Within DFT (PBEsol), MgCaO2 (R-3m) (-2.4% biaxial strain parallel to (0001), zero out-of-plane strain) (remark: without LO-TO splitting) is found to have a highest optical phonon frequency at Γ of 541 cm⁻¹.
ordered Sn0.25Si0.25Ge0.5 (P3m1) (uniaxial strain ∥ [1-100]: +4.5%, transverse dimensions constant) was studied in DFT (PBEsol) (remark: doubtful: differences from other cells or methods may come from unequal k-meshes, smearings or other settings; without LO-TO splitting), where its highest optical phonon frequency at Γ equals 364 cm⁻¹.
Within DFT (PBEsol), ZrCrN (P4/nmm) (remark: without LO-TO splitting) is found to have a highest optical phonon frequency at Γ of 544 cm⁻¹.
Within MACE-MPA-0 (machine-learned potential), Ag3SbO4 (R3c) (remark: doubtful; without LO-TO splitting) is found to have a highest optical phonon frequency at Γ of 600 cm⁻¹.
LaNiCuGa (R3m) (uniaxial [1-100] strain of +1.5%) was studied in DFT (r2SCAN) (remark: without LO-TO splitting), where its highest optical phonon frequency at Γ equals 230 cm⁻¹.
Rh3PtGa2 (P2/m) (+3% biaxial strain parallel to (001), zero out-of-plane strain) was studied in DFT (r2SCAN) (remark: without LO-TO splitting), where its highest optical phonon frequency at Γ equals 220 cm⁻¹.
Within DFT (PBEsol), MgVO3 (Cmcm) (+1.6% biaxial strain parallel to (100), zero out-of-plane strain) (remark: without LO-TO splitting) is found to have a highest optical phonon frequency at Γ of 951 cm⁻¹.
Within GFN1-xTB (tight binding), In3PAs2 (Pmm2) (remark: without LO-TO splitting) is found to have a highest optical phonon frequency at Γ of 336 cm⁻¹.
Within GAM, Cs4AuBr3 (Cmmm) (remark: without LO-TO splitting) is found to have a highest optical phonon frequency at Γ of 76 cm⁻¹.
InB4NP4 (R3m) was studied in DFT (r2SCAN) (remark: without LO-TO splitting), where its highest optical phonon frequency at Γ equals 962 cm⁻¹.
aluminium selenide (R-3c) (cell parameters taken from Cr2Se3) was studied in DFT (r2SCAN) (remark: without LO-TO splitting), where its highest optical phonon frequency at Γ equals 372 cm⁻¹.
Within DFT (PBEsol), LiCa4Al3N6 (Im-3m) (remark: without LO-TO splitting) is found to have a highest optical phonon frequency at Γ of 1102 cm⁻¹.
Within DFT (r2SCAN), ordered In0.75Ga0.25P0.5Sb0.5 (C2) (+3% biaxial strain parallel to (100), zero out-of-plane strain) (remark: without LO-TO splitting) is found to have a highest optical phonon frequency at Γ of 301 cm⁻¹.
VPt2S3Se3 (P3m1) was studied in r2SCAN+rVV10 (remark: without LO-TO splitting), where its highest optical phonon frequency at Γ equals 343 cm⁻¹.
Ga2AlBSb4 (P3m1) (-1% (0001) biaxial strain) was studied in DFT (PBEsol) (remark: without LO-TO splitting), where its highest optical phonon frequency at Γ equals 519 cm⁻¹.
elpasolite cesium sodium indium chloride was studied in hybrid DFT (HSE06) (remark: without LO-TO splitting), where its highest optical phonon frequency at Γ equals 284 cm⁻¹. Experiment gives it a highest zone-centre phonon of 292 cm⁻¹ (powder, Raman spectroscopy).
Within DFT-LDA, ZrPtGa (P63/mmc) (remark: without LO-TO splitting) is found to have a highest optical phonon frequency at Γ of 269 cm⁻¹.
Within DFT (PBEsol), ordered FrBa0.5Sr0.5F3 (Fm-3m) (remark: without LO-TO splitting) is found to have a highest optical phonon frequency at Γ of 428 cm⁻¹.
Within DFT (PBEsol), SrMgAgSn2 (I-4m2) (uniaxial strain ∥ [001]: +3%, transverse dimensions constant) (remark: without LO-TO splitting) is found to have a highest optical phonon frequency at Γ of 225 cm⁻¹.
Ga2AsSb (P-4m2) (+1.5% biaxial strain in the (001) plane) was studied in DFT (r2SCAN) (remark: without LO-TO splitting), where its highest optical phonon frequency at Γ equals 247 cm⁻¹.
ZrRuSi (Pnma) was studied in PET-OMAD-S (machine-learned potential) (remark: without LO-TO splitting), where its highest optical phonon frequency at Γ equals 396 cm⁻¹.
Within PET-MAD-S 1.6 (machine-learned potential), ZrRhPt (P63/mmc) (remark: without LO-TO splitting) is found to have a highest optical phonon frequency at Γ of 187 cm⁻¹.
Ga2Al3O8 (C2/m) (-1% (010) biaxial strain) was studied in SevenNet-0 (machine-learned potential) (remark: without LO-TO splitting), where its highest optical phonon frequency at Γ equals 725 cm⁻¹.
Within hybrid DFT (HSE06), Pt2AuZn3 (P4/mmm) (at p = 4.5 GPa) (remark: without LO-TO splitting) is found to have a highest optical phonon frequency at Γ of 221 cm⁻¹.